DFT results

wurtzite ZnS
functional: DFT-HSE06
computed bandgap: 3.30 eV
experiment: band gap = 3.91 eV (2H, 2 K, gap at Gamma)

Hf3SrBa2O9 (Amm2, #38), on the lattice of Ba2SrTi3O9
functional: DFT-PBE
computed bandgap: 3.72 eV

In2Ca2AsSb (P4mm)
functional: DFT-HSE06
remark: doubtful: the step to a band edge, which was taken from another method's bands, may not hold here
computed bandgap: 0.25 eV

WAu2S4 (P-42m, #111)
functional: DFT-r2SCAN
computed bandgap: 0.87 eV

K3TeF (Pm-3m, #221), +2.4% biaxial strain in the (001) plane
functional: HSE06@PBE
computed bandgap: 3.12 eV

Ga2PAs (P3m1, #156)
functional: GW (G0W0@PBE)
computed bandgap: 1.41 eV
experiment: Ga2PAs (alloy, F-43m): band gap = 2.0 eV (300 K)

AlGaInAs3 (Cm, #8)
functional: HSE06@PBE
computed bandgap: 1.28 eV

Ni3RuSi4 (Pm, #6), -0.5% biaxial strain in the (001) plane
functional: DFT (LDA)
computed bandgap: 0.00 eV